| compound | space group | case | method | result | experiment |
|---|---|---|---|---|---|
| TaNb$_3$Fe$_8$ | No. 160 | spins ferromagnetic | DFT (LDA) | magnetization M 0.85 μB per atom | - |
| BaAg2SnSi | I4mm | - | DFT (LDA) | average volume per atom 22.6 A^3/atom | - |
| Sn$_3$Pt$_2$Te$_{10}$ | No. 164 | - | rev-vdW-DF2 | heat of formation -0.23 eV per atom | - |
| cubic lanthanum titanium trioxide | No. 221 | - | PET-MAD-S 1.6 (machine-learned potential) | average volume per atom 12.1 A^3/atom | volume = 12.05 Å³/atom (diffraction) |